Calculated properties

At the r2SCAN level, neutral V(Pt) in Al1 Pt2 Tb1 (Pnma, #62) (remark: 4f moments left out) shows a total magnetic moment difference (cell with one vacancy minus perfect cell) of 0.00 Bohr magnetons.
At the r2SCAN level, Ba3Pb2MgO8 (Pm) shows a volume of 16.7 Å³/atom.
At the RPBE level, the (114) surface of CuAu (Imma) shows a specific surface energy of 0.86 J/m^2.
According to r2SCAN+rVV10, KHg(OCN)3 (P21/c) has a net spin moment of 0.00 μB/atom.
At the r2SCAN level, MnFeCo14 (Cmmm) shows an enthalpy of formation of -0.06 eV per atom.
According to r2SCAN, BaLaCuS3 (Pnma) has a volume of 23.8 Å³/atom.
According to r2SCAN, V2Os3Al (P-3m1) has a G-modulus of 157 GPa and an E-modulus of 400 GPa.
At the a hybrid's calculation of manganese's light (HSE06 ΔSCF on r2SCAN+U's structure, scaled to measurement) level, Mg3CdS4 (P-43m) shows a Mn²⁺ photoluminescence (PL) energy of 2.187 eV.
According to HSE06, Cu2 Mg1 Se3 Si1 Te1 (Pmn21, #31) has a volume of 23.6 Å³/atom.
At the r2SCAN level, the (102) surface of Pd4GaSi (Pmc21) shows a specific surface energy of 1.46 J/m^2.
According to r2SCAN, the (001) surface of Na3SrTa4O12 (Amm2) has a specific surface energy of 1.22 J/m^2.
At the r2SCAN level, Ca1 O3 (010) (Aea2, #41) shows a specific surface energy of 0.68 J/m^2.
At the r2SCAN level, Pd15 Se32 Ta1 (P1, #1) shows a theoretical density of 7.05 g/cm3, a ΔE vs. competing phases of 37 meV/atom, a crystal binding energy relative to isolated atoms of 3.47 eV per atom and a density of states at the Fermi level of 0.40 per eV per atom.
At the r2SCAN level, He(i) in Zn2SiO4-IV shows an E_bind (single He interstitial) of -1.02 eV, an excess volume of the cell with one added He atom over the pristine cell of 3.8 Å3 and a change in the cell's net magnetic moment due to a single helium interstitial of 0.00 Bohr magnetons.
According to r2SCAN, In1 Ni4 (121) (I4/m, #87) has a specific surface energy of 1.55 J/m^2.
At the G0W0 from r2SCAN level, 1T-TiS2 shows a calculated offset of the smallest direct gap above the band gap in G0W0 with SOC of 0.52 eV.
According to PBEsol, C1 N1 Ti6 (11-22) (P-31c, #163) has a specific surface energy of 2.34 J/m^2.
According to LDA, Al1 Rh6 Ti5 (001) (Immm, #71) has a specific surface energy of 2.43 J/m^2.
At the r2SCAN level, S1 Tl1 (10-11) (R-3m, #166) shows a specific surface energy of 0.24 J/m^2.
According to r2SCAN, N4 Sc4 Ti1 (001) (I4/m, #87) (remark: on (001), next to Sc and Ti) has a H2 dissociated-state energy with the fragments next to each other (r2SCAN meta-GGA) of -1.46 eV.
According to r2SCAN+rVV10, SrBe3O4 (P-62c) has a volume of 10.1 Å³/atom. In experiments on it, the volume is 10.21 Å³/atom (diffraction).
According to r2SCAN, the (112) surface of LiNi2Ru2CuSi2 (P-4m2) (remark: on (112), O next to Li and Ni, H to Ru) has a H2O dissociation barrier relative to the adsorbed molecule at the r2SCAN level of 0.42 eV and an energy of the H2O dissociation transition state with the r2SCAN functional of -0.36 eV.
According to r2SCAN+rVV10, As1 K1 Mg1 (001) (P4/nmm, #129) has an EA (semi-local DFT) of 0.31 eV and a semilocal ionisation potential IP = E_vac − EV of 2.14 eV.
According to HSE06, Ca3 O32 Pd1 V12 (P-1, #2) (remark: the magnetic order is undecided) has a highest magnetic moment on any atom of 0.77 Bohr magnetons, a saturation magnetization of 0.07 T and an energy change from FM to the most stable non-FM ordering of 0.0 meV per magnetic atom.
According to r2SCAN+rVV10, Co6 Fe1 Mn1 (Amm2, #38) has a surface energy for the energetically favored orientation and termination of 2.71 J/m^2 and a Φ (lowest-energy face, lowest-energy termination) of 4.88 eV.
According to r2SCAN, Be1 Mg3 S4 (I-42m, #121) has a volume of 20.3 Å³/atom.
At the HSE06 level, Ca1 Fe1 La1 O6 Sn1 (Pc, #7) shows a net spin moment of 0.00 μB/atom.
According to r2SCAN, Mg5 Pd6 Si1 (Cmmm, #65) has a G-modulus of 32 GPa and an E-modulus of 87 GPa.
According to HSE06+D3, Ag1 As1 In2 Se2 (I-4m2, #119) has a calculated minimum direct energy gap of 0.64 eV, a calculated band gap in the presence of spin-orbit coupling of 0.55 eV, a theoretical density of 5.83 g/cm3 and a ΔE vs. competing phases of 14 meV/atom.
At the r2SCAN level, Ga2 Ni3 Sc1 (P-3m1, #164) shows a net spin moment of 0.00 μB/atom.
According to DD-RSH-CAM with spin-orbit coupling, smithsonite (ZnCO3) (R-3c) has a calculated band gap Eg of 8.23 eV.
At the r2SCAN level, brownmillerite Ca2MnAlO5 shows a theoretical density of 3.75 g/cm3, a ΔE vs. competing phases of -1 meV/atom, a crystal binding energy relative to isolated atoms of 5.78 eV per atom and a density of states at the Fermi level of 0.07 per eV per atom.